Calculated properties

compound	space group	system	experiment	method	remark	volume per atom [A^3/atom]
orthorhombic CFN	Imm2, No. 44	at a pressure of 3 GPa	-	LDA	-	12.0
tetragonal Ga2CS	I-42d, No. 122	-	-	MS2	-	16.2
rhombohedral AgPt7	R-3m, No. 166	-	-	EAM (force field)	-	15.2
rhombohedral In5GaAlN7	R3m, No. 160	under uniaxial strain of -1% in the [0001] direction	-	r²SCAN	-	11.5
α-tetrathiafulvalene (C6H4S4)	-	biaxially strained by +1% in the (001) plane	unstrained C6H4S4 (P21/c): volume 14.38 Å³/atom (290 K, diffraction)	PET-OMAD-S+D3(BJ) (machine-learned potential)	-	12.4
monoclinic C20H12I2N4O4	Cc, No. 9	-	-	r²SCAN+D3(BJ)	-	11.5
triclinic C8H6N2O2S4	P-1, No. 2	at a pressure of 3 GPa	C8H6N2O2S4 (P-1) at ambient pressure: volume 12.81 Å³/atom (298 K, diffraction)	rVV10	-	10.7
monoclinic TlFeSe2	C2/m, No. 12	under uniaxial strain of -1% in the [010] direction	unstrained TlFeSe2 (C2/m): volume 25.75 Å³/atom (diffraction)	r²SCAN	not the ground state; doubtful	24.4